- silver aluminium sulfide (AgAlS2) (P-4m2), 1 GPa: HSE06 volume 21 Å³ per atom [experiment: AgAlS2 (P3m1) at ambient pressure: volume 18.14 Å³/atom (diffraction)]
- gold indium bismuth antimonide Au2In2BiSb (P-4m2), under biaxial strain of +3% in the (001) plane: LDA volume 25 Å³ per atom